When beta-PtI2 (+3% shear strain between [100] and [010]) is calculated with rev-vdW-DF2, the nearest-neighbor distance averaged over all atoms is 2.625 Å, the smallest first-neighbour distance of iodine is 2.616 Å and the longest I bond length in the first coordination shell is 2.664 Å.
When Ru3AuAlB7 (space group Pm) is calculated with DFT-PBEsol, the smallest first-neighbour distance of boron is 1.773 Å and the longest B bond length in the first coordination shell is 2.208 Å.
When Hf2N (space group P4_2/mnm) (+3% uniaxial strain along [001]) is calculated with CHGNet 0.3.0 (machine-learned potential), the volume is 15.7 A^3/atom.
We ran PET-OMAD-S (machine-learned potential) on Ba2TiSnO6 (space group Pmm2) and found that its volume is 13.4 A^3/atom.
When zinc-blende CdS (space group F-43m) is calculated with DFT-PBE (remark: without LO-TO splitting), the highest optical phonon frequency at Γ is 217 cm-1. As measured, CdS (F-43m) has a highest zone-centre phonon of 246 cm⁻¹ (film, 4.1 nm, 100 K, in situ resonant Raman).
When YNi4B (space group P6/mmm) (+3% uniaxial strain along [11-20]) is calculated with DFT (r2SCAN), the DOS within ~0.4 eV of EF is 0.545 states/eV per atom.
When In3ScO6 (space group R-3) (R-3 order with 50% unlike pairs) is calculated with MACE-MPA-0 (machine-learned potential), the transverse acoustic velocity vT in polycrystalline form is 3.230 km s⁻¹ and the ΘD (elastic) is 458.5 K.
When Ti2W2C3N (space group Fmm2) is calculated with DFT (r2SCAN), the DOS within ~0.2 eV of EF is 0.513 states/eV per atom, the spin polarization around the Fermi energy is 9.95 % and the largest local magnetic moment (spin contribution) is 0.401 μB.
We ran DFT-PBEsol on Cs4V2S5 (space group Cm) (-1.6% biaxial strain in the (010) plane) and found that its a-axis length is 11.65 Å, its cell parameter along the b axis is 7.924 Å, its cell length c is 9.292 Å, its mass density is 3.080 g cm⁻³, its nearest-neighbor distance averaged over all atoms is 2.620 Å and its smallest first-neighbour distance of vanadium is 2.155 Å.
We ran DFT (r2SCAN) on B2NAs (space group Pm) and found that its average N-site bond length (4 nearest neighbors) is 1.762 Å.
When LuAu2In (space group Fm-3m) (+3% biaxial strain in the (001) plane, other dimensions held) is calculated with DFT-PBE, the DOS within ~0.2 eV of EF is 0.435 states/eV per atom, the average Fermi velocity is 8.830 10⁵ m/s, the strain energy per atom is 20.03 meV/atom and the average in-plane stress (tensile positive) is 5.073 GPa.
When MgCu2 (space group Fd-3m) (-2.25% biaxial strain in the (111) plane, other dimensions held) is calculated with DFT-PBE, the DOS within ~0.2 eV of EF is 0.407 states/eV per atom.
When Zr3Sn (space group Fm-3m) is calculated with SevenNet-0 (machine-learned potential) (remark: without LO-TO splitting), the highest optical phonon frequency at Γ is 142 cm-1.
When a 2D sheet of GaS is calculated with DFT-PBE, the nearest-neighbor distance averaged over all atoms is 2.358 Å, the out-of-plane distance between the outermost atoms is 4.645 Å, the a-axis length is 3.624 Å and the average S-site bond length (3 nearest neighbors) is 2.358 Å.
We ran DFT-PBEsol on Rb2CsScF6 (space group I4/m) and found that its ΔEf is -3.27 eV atom⁻¹.
We ran DFT-PBEsol on LiAu2 (space group P-3m1) (+3.6% biaxial strain in the (0001) plane, other dimensions held) (remark: doubtful) and found that its strain energy per atom is 36.89 meV/atom.